Simulation summary

compound, symmetry, system, functional, calculated band gap E_g [eV], lab value
BaS3, P-421m, +0.5% biaxial strain in the (001) plane, HLE17, 2.15, "BaS3 (P-421m): band gap = 2.51 eV (nanostructure, diffuse reflectance)"